Simulation summary

| compound | symmetry | case | theory | remark | result | experiment |
|---|---|---|---|---|---|---|
| AlIn₅N₆ | No. 187 | - | PBE+D3(BJ) | - | volume per atom 19 A^3/atom | - |
| ScInAlN₃ | No. 8 | - | SCAN | - | calculated minimum direct band gap 2.485 eV | - |
| beta-Nb2N | P-31m | - | DFT (PBEsol) | - | volume per atom 13 A^3/atom | - |
| ReMoO₆ | No. 123 | at 7.5 GPa | revTPSS | - | DOS within ~0.2 eV of EF 0.156 states/eV per atom | - |
| ZrNb₅ | No. 10 | - | PET-OMat-S (machine-learned potential) | - | volume per atom 19 A^3/atom | - |
| Al₂NP | No. 156 | - | DFT (PBEsol) | - | volume per atom 15 A^3/atom | - |
| CsW₂O₆ | No. 227 | +3% biaxial strain in the (001) plane, other dimensions held | DFT (PBE) | doubtful: the average over energy may be far from the value at the Fermi level itself, and can even change the other way | DOS within ~0.4 eV of EF 0.504 states/eV per atom | - |
| zinc-blende InN | - | - | DFT (PBEsol) | - | volume per atom 15 A^3/atom | InN (P63mc): volume 15.39 Å³/atom (diffraction) |